Simulation summary

Formula & Symmetry & Case & Theory & Remark & Result & experiment \\
\hline
Cd2Sn3O8 & C2/m & at 6 GPa & DFT (r2SCAN) & - & lattice constant a 10.81 Å; lattice constant b 6.254 Å; lattice constant c 5.298 Å; density 6.989 g/cm³; mean distance to the nearest neighbour 2.066 Å; shortest distance from Cd to its first shell of neighbours 2.194 Å & - \\
TaLi$_3$O$_4$ & C2/m, #12 & (001) plane strained biaxially by +1% & MACE-MPA-0 (machine-learned potential) & - & volume 10 Å³/atom & unstrained TaLi3O4 (C2/c): volume 9.39 Å³/atom (diffraction) \\
NbYO$_4$ & C2/m, #12 & - & r2SCAN+D3(BJ)-ATM & - & volume 15 Å³/atom & NbYO4 (C2/c): volume 12.22 Å³/atom (diffraction) \\
Ti2N2S & I4/mmm & - & SG4 & - & bulk modulus 145 GPa & - \\
D022 VAl3 & I4/mmm & +2.25% shear strain between [100] and [001] & hybrid DFT (HSE06) & without LO-TO splitting & highest zone-center phonon frequency 400 cm-1 & - \\
AlIn$_6$P$_7$ & R3m, #160 & - & DFT (PBEsol) & - & hole mass (harmonic mean over directions) 0.162 m_e; shear modulus (Hill average) 33.66 GPa; Young's modulus (Hill average) 86.89 GPa; elastic constant C11 120.9 GPa; elastic constant C12 46.77 GPa & - \\
GeZr$_2$S$_3$Se$_3$ & P3m1, #156 & - & rVV10 & - & volume 24 Å³/atom & - \\
AuTi$_6$As$_2$ & P-62m, #189 & - & DFT (r2SCAN) & - & resistivity from phonons at 300 K (in the basal plane) 112.3 μΩ cm; resistivity from phonons at 300 K (along c) 23.80 μΩ cm; electron-phonon coupling constant λ 0.319; electrons' mean free path at 300 K 3.954 nm & - \\
Si$_5$C$_3$Ge$_2$ & I-4m2, #119 & (001) plane strained biaxially by +1.6% & GFN1-xTB (tight binding) & - & energy relative to the unstrained cell 5.388 meV/atom; mean in-plane stress, positive in tension 3.690 GPa & - \\
NiPtAl2 & I-4m2 & - & PBEsol+DMFT & - & calculated band gap 0.0 eV & - \\
SnSrN & P4/nmm, #129 & - & hybrid DFT (HSE06) & - & bulk modulus 67 GPa & - \\
ZnCdMgTe$_3$ & P6$_3$mc, #186 & - & DFT (PBEsol) & - & lowest optical phonon at the zone centre (negative if imaginary) 18.04 cm⁻¹ & - \\
Tl$_3$Na$_2$Br$_5$ & C2/m, #12 & - & GW (G0W0 from r2SCAN) & - & calculated band gap 4.2 eV & - \\
PbNi$_2$O$_4$ & Fd-3m, #227 & - & DFT (r2SCAN) & - & density of states within about 0.4 eV of the Fermi level 0.234 states/eV per atom; spin polarisation near the Fermi level 61.90 %; largest spin moment on one atom 1.637 μB & - \\
Sr6Al4As5P3 & P1 & - & DFT (r2SCAN) & - & mean electron effective mass 0.69 m_e & - \\
CuMo & Pmma, #51 & - & MACE-MPA-0 (machine-learned potential) & - & formation energy 0.2 eV/atom & - \\